We ran PET-OMAD-S (machine-learned potential) on Cu3Hg3P4 [No. 215] and found that its formation energy per atom is 0.21 eV per atom.
When Zn5Se2Te3 [I-4m2] (+3% uniaxial strain along [001]) is calculated with PET-OMat-S+D3(BJ) (machine-learned potential), the average volume per atom is 26.1 Å^3/atom.
We ran PET-OMat-S (machine-learned potential) on ZrAlC2 [P4/mmm] and found that its minimum optical phonon frequency ω_min at the Γ point (imaginary modes negative) is 184.4 cm⁻¹.
In the lab, Zn0.8Mg0.2O (alloy, Fm-3m) shows a smallest direct gap of 4.73 eV (film, abstract says band gap). We ran DFT (PBE) on MgZn4O5 [No. 156] ((0001) plane strained biaxially by +1%) and found that its calculated minimum direct band gap is 0.974 eV.
When AlBN2 [No. 8] ((001) plane strained biaxially by +0.5%) is calculated with r2SCAN+rVV10, the average electron effective mass is 0.76 m_0.
We ran DFT (PBEsol) on MnFeNi6 [P4/mmm] and found that its magnetic moment per atom is 1.23 μ_B/atom.
When Ti3Ta5C4 [P3m1] (-1% biaxial strain in the (0001) plane) is calculated with r2SCAN meta-GGA, the average volume per atom is 13.3 Å^3/atom.
We ran DFT (PBE) on NbTiSi4 [No. 22] and found that its formation energy per atom is -0.56 eV per atom.